Formula  Symmetry  Case  Theory  Remark  Result  expt.
Pt2Mo-type VNi2  Immm  (001) surface, 3.8 Å film  LDA  -  DOS within ~0.2 eV of E_F 1.988 states/eV per atom  -
tetragonal CaMnSi  No. 129  -  LDA  -  magnetization M 0.70 μB/atom  -
orthorhombic Sn2SiGeO8  No. 47  -  PBEsol+D3(BJ)  -  formation energy from the elements -1.83 eV atom⁻¹  -
orthorhombic Pb2SSe  No. 31  -  PBE  doubtful: the gap is so narrow that the bands may be inverted  hole eff. mass (directional harmonic avg.) 0.109 m_e  -
YTaO4  P21  -  PBE  -  average bond length from Ta to its 7 closest atoms 2.080 Å  -
rhombohedral Cd5SeTe4 (11-20) surface  No. 160  slab thickness = 4.6 Å  PBE  -  calculated smallest direct gap 1.917 eV  bulk Cd5SeTe4 (alloy, F-43m): band gap = 1.43 eV (photoluminescence)
Ge4S7Se  R3m  neutral Ge vacancy (next to 6 S), 24-atom cell  r2SCAN  doubtful: the moment doesn't fit the electron count, so bands are partly filled on this k-mesh  total magnetic moment per cell 3.664 Bohr magnetons; largest on-site spin moment 0.301 Bohr magnetons  -
monoclinic Sn2GeSi3N8  No. 6  -  LDA  -  cell volume per atom 12.2 Å³/atom  -
monoclinic WMoS4  No. 8  two-dimensional structure, 1 monolayer  HSE06@PBE  -  calculated energy gap 2.37 eV  WMoS4 (alloy, P63/mmc): optical gap = 1.87 eV (1 layer, reflectance contrast at room temperature)
rhombohedral MgZnScAl3O8  No. 160  -  PBEsol  -  MgZnAl4O8–MgZnSc4O8 mixing energy (F-43m endmembers as reference) 34.80 meV atom⁻¹  -
trigonal Li2SnN2 (11-20) surface  No. 164  slab thickness = 6.5 Å  r2SCAN  -  surface energy per unit area 1.53 J/m^2  -
trigonal GaAlN2  No. 156  -  HSEsol  -  calculated widest DOS gap near the Fermi level E_F 3.833 eV; calculated E_LUMO − E_HOMO 3.833 eV  -
hexagonal diamond silicon (11-20) surface  -  H-terminated 3.8 Å slab  PBEsol  -  slab thickness between the outermost non-H nuclei 1.890 Å; smallest separation between two non-hydrogen atoms 2.341 Å  -
trigonal Cd2PI (11-20) surface  No. 156  slab thickness = 6.5 Å  PBE  -  electron affinity 3.75 eV  -
CdHgZnTe3  Imm2  (010) surface, 4.5 Å film  PBEsol  -  electron affinity 3.56 eV  -
zinc selenide (110) surface  -  slab thickness = 8.0 Å  HSE06@PBE  -  calculated smallest direct gap 2.870 eV  bulk ZnSe (cubic, F-43m): band gap = 2.6 eV
W3MoS4Te4  P3m1  neutral Te vacancy (site 2 of 4), 36-atom cell, from the pure elements  PET-OMat-S (machine-learned potential)  doubtful: it includes the strain energy of another functional's geometry  defect formation enthalpy ΔH_f 1.71 eV  -
trigonal Ge3Br2I4  No. 164  neutral missing Ge atom (next to 6 Br), 36-atom simulation cell  rev-vdW-DF2  doubtful: the moment doesn't fit the electron count, so bands are partly filled on this k-mesh  total magnetic moment per cell 0.706 Bohr magnetons; largest on-site spin moment 0.055 Bohr magnetons  -
tetragonal Li4SeS  No. 123  -  PBEsol  -  calculated energy gap 2.80 eV  -
PtPdSi2  Pmn21  Ga substituting for Si (site 2 of 2), 25% Ga  PBE  -  DOS within ~0.4 eV of E_F 0.232 states/eV per atom  -
orthorhombic SnSiO4 (010) surface  No. 65  slab thickness = 6.4 Å  HSE06@PBE  -  electron affinity 5.34 eV  -
trigonal Cu2Al3 (0001) surface  No. 164  slab thickness = 15.0 Å  PW91  doubtful  DOS within ~0.2 eV of E_F 0.297 states/eV per atom  -
1T-tantalum disulfide  -  two-dimensional structure, 4-layer  r2SCAN+D3(BJ)  -  DOS within ~0.2 eV of E_F 0.510 states/eV per atom  -
InAlN2  I-42d  (110) surface, 8.3 Å film  PBE  -  electron affinity 4.27 eV  -